Simulation summary

formula, space group, observed, method, remark, result
(0001)-oriented AcO surface, P-3m1, -, r2SCAN+rVV10, -, surface formation energy 0.77 J/m²
rutile SnO2, -, band gap = 3.5 eV (approximate), an optimally tuned hybrid with spin-orbit coupling, -, calculated VBM–CBM gap 3.54 eV
ZnBe4S5, P21, -, DFT-r2SCAN, -, calculated density 2.82 g/cm³; energy above the lowest-energy combination of other phases 16 meV/atom; cohesive energy per atom 4.29 eV atom⁻¹
Ba5Ga2, Ibam, -, r2SCAN+rVV10, -, B0 17 GPa
Zn3V2O8, Cmce, "band gap = 2.96 eV (powder, UV-vis absorption edge with integrating sphere)", evGW0 from r2SCAN, -, Eg^dir (evGW₀) 5.33 eV
IrAlSi, Cmce, -, DFT-r2SCAN, -, E_f -0.80 eV atom⁻¹
Mg2Zr6N9, Cmc21, -, DFT-r2SCAN, -, atomic volume 11.9 Å3/atom
(011)-oriented Sr4GeN4 surface, C2/c, -, DFT-r2SCAN, perhaps lowered by a distortion, surface formation energy 0.72 J/m²